First-principles data

LaNbO4 [Cmc21]
functional: r2SCANh
remark: without LO-TO splitting
highest optical phonon frequency at Γ: 819 1/cm
experimental value: LaNbO4 (C2/c): highest zone-centre phonon = 803 cm⁻¹ (at room temperature, by Raman spectroscopy, on a polycrystal)

orthorhombic MoZrGe [Cmce]
functional: r2SCAN meta-GGA
resistivity ρ at 300 K: 57.1 uOhm cm

cubic PbCoPa [F-43m], temperature: 900, bands: hse06, carriers: holes, doping: 19
functional: strained cells' stresses (r2SCAN)
longitudinal elastic modulus (AMSET input): 184 GPa

TiVC2 [P-3m1], spin-orbit: if heavy
functional: anisotropic Eliashberg theory in r2SCAN
anisotropic Migdal–Eliashberg critical temperature T_c (r²SCAN, SOC-corrected where applicable): 15.7 K

In3PO4 [P63]
functional: r2SCAN+rVV10
formation energy from the elements: -1.67 eV atom⁻¹

rhombohedral ScTlSe2 [R-3m], temperature: 300, bands: hse06, carriers: electrons, doping: 19
functional: strained cells' stresses (r2SCAN+rVV10)
longitudinal elastic modulus (AMSET input): 91 GPa

Ga4OSe4 [P-3m1]
functional: r2SCAN meta-GGA
shear elastic modulus: 14 GPa
Young modulus: 36 GPa

orthorhombic RbSbTeO6(011) slab [Imma]
functional: r2SCAN meta-GGA
E_surf: 1.00 J/m2

tetragonal Pt2NaSi2 [I4/mmm]
functional: r2SCAN meta-GGA
formation energy from the elements: -0.64 eV atom⁻¹

tetragonal MgSb2 [I4_122]
functional: HSE06 hybrid DFT
computed minimum vertical gap between the valence and conduction bands: 1.31 eV

wolframite TaInO4 [P2/c]
functional: r2SCAN meta-GGA
V/N: 12.1 Å^3/atom
experimental value: volume = 11.98 Å³/atom (diffraction)

trigonal IrSc2Ba3O9 [P-3m1]
functional: r2SCAN meta-GGA
formation energy from the elements: -2.84 eV atom⁻¹

Hf3Be2C4 [R-3m], (0001) surface
functional: r2SCAN meta-GGA
workfunction: 4.00 eV

trigonal GeSiB38As38(0001) slab [P3]
functional: r2SCAN meta-GGA
remark: may be polar
E_surf: 2.12 J/m2

tetragonal FeMn8Ge7N16 [I-4]
functional: r2SCAN meta-GGA
volumetric mass density: 5.47 g/cc
energy relative to the most stable decomposition products: 28 meV atom⁻¹
E_coh: 4.57 eV atom⁻¹
density of states at the Fermi energy: 0.09 per eV per atom

cubic Pd3YS4 [Pm-3n]
functional: r2SCAN meta-GGA
formation energy from the elements: -1.05 eV atom⁻¹

tetragonal NiNb4Zr4 [I4/mmm]
functional: r2SCAN meta-GGA
volumetric mass density: 7.63 g/cc
energy relative to the most stable decomposition products: 74 meV atom⁻¹
E_coh: 5.93 eV atom⁻¹
density of states at the Fermi energy: 1.28 per eV per atom

Na2PdH4 [I4/mmm]
functional: r2SCAN meta-GGA
net magnetization: 0.00 μ_B/atom

orthorhombic VTa2Si6 [C222], gap: HSE06, wavelength: 365, period: 100, width: 30, height: 150
functional: r2SCAN, with independent particles
film refractive index at 365 nm: 3.92
optical constant k of the film at 365 nm: 2.45

In2Sn [P-3m1]
functional: r2SCAN meta-GGA
formation energy from the elements: 0.08 eV atom⁻¹

cubic ReAl7La4Sr4O24 [P-43m]
functional: r2SCAN meta-GGA
volumetric mass density: 6.25 g/cc
energy relative to the most stable decomposition products: 38 meV atom⁻¹
E_coh: 6.37 eV atom⁻¹

triclinic Mn7FeO18N [P1]
functional: r2SCAN+U
bulk modulus B_0: 146 GPa

orthorhombic MgNa2Te2 [Ibam]
functional: r2SCAN+rVV10
computed E_g: 2.78 eV

monoclinic Al5Ga3O12 [Pm]
functional: HSE06 hybrid DFT
computed E_g: 5.39 eV

rhombohedral Ga3Li2N3H2(01-15) slab [R3m]
functional: r2SCAN meta-GGA
remark: may be polar
E_surf: 1.38 J/m2

beta′-MoO3 [P2_1/c]
functional: HSE06 with independent particles, at long wavelengths
long-wavelength birefringence in the independent-particle approximation with HSE06 bands: 0.143
long-wavelength refractive index (HSE06-IPA): 2.30
experimental value: MoO3 (Pnma): refractive index = 2.3

CaRh3CuZn [P-6m2]
functional: r2SCAN meta-GGA
shear elastic modulus: 49 GPa
Young modulus: 132 GPa

Bi2PTe3IBr2 [Cm]
functional: HSE06 hybrid DFT
computed minimum vertical gap between the valence and conduction bands: 1.48 eV

monoclinic Sn2Ga3InBe2As8 [P2]
functional: HSE06 hybrid DFT
computed E_g: 1.09 eV

tetragonal HfScN2 [P4/mmm], element: Hf
functional: r2SCAN, harmonic
1D u_rms(Hf) at 298 K (r2SCAN): 0.049 Å

Be3TeSe2 [Imm2]
functional: DD-RSH-CAM with spin-orbit coupling
computed E_g: 2.96 eV

tetragonal AlHfAs(001) slab [P4/nmm]
functional: DFT (PBEsol)
workfunction: 4.32 eV